First-principles data

| compound | space group | case | functional | result | experiment |
|---|---|---|---|---|---|
| tetragonal InAl2NP2 | I-4m2, #119 | -3% uniaxial deformation along [001] | HSE06 | calculated bandgap energy 1.33 eV | - |
| cubic Hf3TaO | Pm-3m, #221 | +3% uniaxial deformation along [110] | OFR2 | volume 17.3 Å³ per atom | - |
| ZnSe | - | (110) in-plane biaxial strain of -2% | LDA | total energy per atom referenced to zero strain 7.731 meV/atom; mean in-plane normal stress in the tension-positive convention -2.702 GPa | - |
| tetragonal CoIn2 | P4/mmm, #123 | - | r2SCAN+rVV10 | volume 18.9 Å³ per atom | CoIn2 (Fddd): volume = 18.46 Å³/atom (diffraction) |